Simulation summary

| formula | space group | method | result | experiment |
|---|---|---|---|---|
| orthorhombic PbSbO2I | Cmcm, #63 | HSE06 | calculated minimum direct band gap 2.70 eV; ρ 7.31 g/cm³; energy above the convex hull of competing phases -2 meV per atom | PbSbO2I (alloy, I4/mmm): band gap 2.48 eV (UV/Vis diffuse reflectance) |
| monoclinic TlBS3 | P2_1/c, #14 | r2SCAN+rVV10 | net magnetization 0.00 Bohr magnetons per atom | - |
| LiMgFeF6 | R3 | r2SCAN+U | net magnetization 0.00 Bohr magnetons per atom | - |
| tetragonal Cs4TiTe4 | P-42_1c, #114 | PBE | energy above the convex hull of competing phases -9 meV per atom | - |
| RbAgUSe3 | Cmcm | r2SCAN+rVV10 | cell volume per atom 28.4 Å³ per atom | volume 28.27 Å³/atom (153 K, diffraction) |
| KBiHf2O6 | R3 | PBE | cell volume per atom 14.5 Å³ per atom | - |
| monoclinic LuSbO4 | P2/c, #13 | r2SCANh | formation enthalpy -2.59 eV atom⁻¹ | - |
| CaPb3N | Pm-3m | PBE | cell volume per atom 26.9 Å³ per atom | - |